GGA-PBE predicts that ordered Sn0.25Si0.25Ge0.5 (P3m1) (ε_[11-20] = +1.2%, uniaxial) has a volume of 26.1 Å³/atom.
PET-MAD-S 1.6 (machine-learned potential) predicts that ordered Mg0.5Zn0.5O (P3m1) (ε_[0001] = +3%, uniaxial) has a volume of 11.9 Å³/atom.
GGA-PBE predicts that Nb2S2SeTe (P3m1) has a density of states within about 0.2 eV of the Fermi level of 1.021 states/eV per atom.
GGA-PBE predicts that VMnSb2 (P-3m1) has a lattice constant a of 3.984 Å, a lattice constant c of 5.879 Å, a density of 7.179 g/cm³ and a mean distance to the nearest neighbour of 2.718 Å.
GGA-PBEsol gives tetragonal TiPbO3 (remark: doubtful; without LO-TO splitting) a highest zone-center phonon frequency of 652 cm-1. When it is measured, the highest zone-centre phonon is 626.8 cm⁻¹ (tetragonal perovskite, ceramic, 300 K, unpolarised Raman).
GGA-PBE predicts that a two-dimensional crystal of Sb2STe2 (under an in-plane biaxial strain of +1.2%) has an electron affinity of 4.53 eV.
MACE-MPA-0 (machine-learned potential) gives TlSbSn2O6 (Amm2) a bulk modulus of 105 GPa.
DFT-LDA gives ordered Ga0.4Al0.6Sb (Imm2) ((100)-plane biaxial strain: -1.5%) a mean electron effective mass of 0.15 m_e.
GGA-PBEsol gives PtTe (P63mc) a density of states within about 0.2 eV of the Fermi level of 0.778 states/eV per atom, a mean Fermi velocity of 5.670 10⁵ m/s and an energy relative to the R-3m structure of 315.3 meV/atom.
GGA-PBEsol gives orthorhombic tridymite (SiO2) (C222_1) a mean electron effective mass of 0.55 m_e. In experiments on SiO2 (amorphous), the electron mass is 0.5 m_e (film, tunnelling effective mass, thermally grown thin oxide, Fowler-Nordheim tunnelling).
r²SCAN gives A15 Ta3Ge a volume of 17.0 Å³/atom.
r²SCAN predicts that PbSiGe2 (P-4m2) (fixed SnSiGe2 cell) has a density of states within about 0.2 eV of the Fermi level of 0.042 states/eV per atom, a shear modulus (Hill average) of 37.33 GPa, a Young's modulus (Hill average) of 95.61 GPa, an elastic constant C11 of 131.9 GPa, an elastic constant C12 of 32.04 GPa and an elastic constant C13 of 54.51 GPa.